Simulation summary

We ran PBEsol+DMFT on a Ni-on-Cu substitution in SnCuCa [P4/nmm, no. 129] (substituted fraction x = 1/8) and found that its maximum long-time d-shell magnetic moment in the paramagnetic phase is 0.084 Bohr magnetons and its max. d-shell μ$_{inst}$ is 0.946 Bohr magnetons.

We ran r2SCAN meta-GGA on W$_{2}$InKO$_{8}$ [P$\bar{3}$m1, no. 164] and found that its computed widest DOS gap near the Fermi level E$_{F}$ is 5.195 eV and its computed energy separation between the highest filled and lowest empty states is 5.195 eV.

We ran r²SCAN+SOC on Al$_{2}$PdPtLa [P4/nmm, no. 129] and found that its volume per atom is 20 Å³/atom.

We ran DFT (PBEsol) on a (110) slab of ZnCrZr$_{2}$ [P4/mmm, no. 123] (6.9 Å slab) and found that its magnetic moment per atom is 0.3 μB/atom.

When a (001) slab of SnPdZr [Pnma, no. 62] (11.8 Å slab) is calculated with HSE06 hybrid DFT, the work function is 4.7 eV.

In the lab, CuH3NCl (I213) shows a = 8.414 Å (146 K, diffraction). We ran r2SCAN meta-GGA on CuH$_{3}$NCl [I2$_{1}$3, no. 199] and found that its a-axis lattice constant is 8.363 Å.

When NbSe$_{5}$ [Cmcm, no. 63] is calculated with DFT-LDA (remark: doubtful: it includes the strain energy of another functional's geometry), the formation energy from the elements is -0.4 eV per atom.

We ran r²SCAN+SOC on a neutral missing Ta atom (site 3 of 3) in Mo$_{3}$Ta$_{5}$ [P4/mmm, no. 123] (32 atoms per supercell) and found that its density of states within about 0.4 eV of the Fermi energy is 0.926 states/eV per atom.

When a Ga-on-Si substitution in CdCu$_{2}$SiS$_{4}$ [Pmn2$_{1}$, no. 31] (substituted fraction x = 1/4) is calculated with HSE06 hybrid DFT, the ΔE$_{sub}$ is 1.0 eV.

When a (110) film of Pd3In2Sb (about 12 Å thick (on the ordered crystal's own axes), with Ga for the outermost In) is calculated with HSE06 hybrid DFT, the work function is 4.5 eV.

We ran HSE06 hybrid DFT on Sc$_{6}$Sb$_{2}$P [P$\bar{6}$2m, no. 189] and found that its density of states within about 0.4 eV of the Fermi energy is 0.750 states/eV per atom, its Voigt–Reuss–Hill shear modulus is 62.85 GPa, its VRH Young's modulus is 152.5 GPa, its elastic constant C$_{11}$ is 170.5 GPa, its elastic constant C$_{12}$ is 47.08 GPa and its elastic constant C$_{13}$ is 51.25 GPa.

We ran r2SCAN meta-GGA on a thin film exposing the (110) face of LaCa (≈10-Å-thick layer, film plane {100} in the underlying cubic frame) and found that its work function is 2.8 eV.

We ran DFT (PBEsol) on a thin film exposing the (100) face of NiIr$_{3}$ (thickness ≈ 8 Å, Be substituted for the outermost Ir) and found that its density of states within about 0.2 eV of the Fermi energy is 0.822 states/eV per atom.

We ran PBEsol+DMFT on Ni substituting for Pt in Ir2Pt [P-3m1] (1 in 9) and found that its maximum long-time d-shell magnetic moment in the paramagnetic phase is 0.301 Bohr magnetons and its max. d-shell μ$_{inst}$ is 1.055 Bohr magnetons.

We ran HSE06 hybrid DFT on a (110) slab of BiCuCa [F$\bar{4}$3m, no. 216] (4.7 Å slab) and found that its computed E$_{g}$ (direct) is 0.269 eV.

We ran optB88-vdW on Pb substituting for B (site 2 of 5) in MgB7 [C2/m] (1 in 56) (remark: doubtful: it includes the strain energy of another functional's geometry) and found that its ΔE$_{sub}$ is 7.1 eV.

When Ag$_{6}$Rh$_{2}$Sc$_{7}$Mg [I4mm, no. 107] is calculated with r²SCAN+rVV10, the formation energy from the elements is -0.4 eV per atom.

When a (100) slab of Ni$_{2}$RhIr [I$\bar{4}$m2, no. 119] (7.2 Å slab) is calculated with DFT-LDA (remark: doubtful: it includes the strain energy of another functional's geometry), the surface formation energy is 3.0 J m⁻².

We ran r2SCAN meta-GGA on Fe$_{3}$S$_{4}$ [P6$_{3}$/m, no. 176] and found that its formation energy from the elements is -0.3 eV per atom.

We ran r2SCAN meta-GGA on Ga$_{2}$In$_{2}$P$_{3}$Sb [Cm, no. 8] and found that its density of states within about 0.4 eV of the Fermi energy is 0.029 states/eV per atom.

When a Hg-on-Tl substitution (9-fold site) in Tl$_{9}$GdTe$_{6}$ [I4/m, no. 87] (substituted fraction x = 1/18) is calculated with DFT (PBEsol) (remark: doubtful), the net spin magnetic moment per cell is 13.78 Bohr magnetons and the maximum local spin moment is 6.922 Bohr magnetons.

We ran r2SCAN meta-GGA on a (0001) slab of Ni$_{3}$Co$_{2}$ [R$\bar{3}$m, no. 166] (10.0 Å slab) and found that its density of states within about 0.2 eV of the Fermi energy is 0.943 states/eV per atom, its spin polarisation in the vicinity of the Fermi level is -69.49 % and its maximum local spin moment is 1.948 Bohr magnetons.

When a (001) slab of Pd$_{4}$CaGe$_{2}$ [P4$_{2}$/mnm, no. 136] (5.8 Å slab) is calculated with r2SCAN meta-GGA, the work function is 4.1 eV.

We ran MACE-MPA-0 (machine-learned potential) on IrLaO$_{4}$ [P2$_{1}$/c, no. 14] (remark: without LO-TO splitting) and found that its highest-frequency Γ mode without LO–TO splitting is 626 cm^-1.

When Mo$_{8}$Ti$_{2}$Ge$_{3}$Si$_{3}$ [P1, no. 1] is calculated with TM, the density of states within about 0.4 eV of the Fermi energy is 0.583 states/eV per atom.

We ran DFT (PBEsol) on a (010) slab of AlGa$_{4}$AsSb$_{4}$ [Cm, no. 8] (8.5 Å slab) and found that its electron affinity is 4.0 eV.

When a neutral Pb-on-Ni antisite in Na2NiPbO4 [P2/m] (32-atom cell) is calculated with r2SCAN meta-GGA, the net spin magnetic moment per cell is 6 Bohr magnetons and the maximum local spin moment is 1.672 Bohr magnetons.

We ran HSE06 hybrid DFT on a (110) slab of BiFeBa$_{2}$O$_{6}$ [Fm$\bar{3}$m, no. 225] (11.7 Å slab) (remark: not the ground state) and found that its magnetic moment per atom is 0.3 μB/atom.

We ran optPBE-vdW on a (101) slab of Cu$_{2}$Ba$_{3}$O$_{6}$ [I4/mmm, no. 139] (11.5 Å slab) (remark: doubtful: it includes the strain energy of another functional's geometry) and found that its surface formation energy is 0.7 J m⁻².

We ran DFT (PBEsol) on a thin film exposing the (11$\bar{2}$0) face of ZnBeS$_{2}$ (thickness ≈ 7 Å, indexed as {110} in the underlying cubic cell, O substituted for the outermost S) and found that its average nearest-neighbor distance is 1.916 Å, its out-of-plane distance between the outermost atoms is 5.245 Å and its minimum distance d$_{min}$ from a substitution site to any atom in the rest of the slab is 1.523 Å.

We ran HSE06 hybrid DFT on Fe substituting for Ni in Ti3Ni2Si4 [C2/m] (1 in 8) and found that its density of states within about 0.4 eV of the Fermi energy is 0.358 states/eV per atom.

We ran MACE-MPA-0 (machine-learned potential) on Sc5ZrIn4 [P4/mmm] (remark: doubtful: it relaxed to a cell whose proportions differ from the given one's by over 8%) and found that its incompressibility is 65 GPa.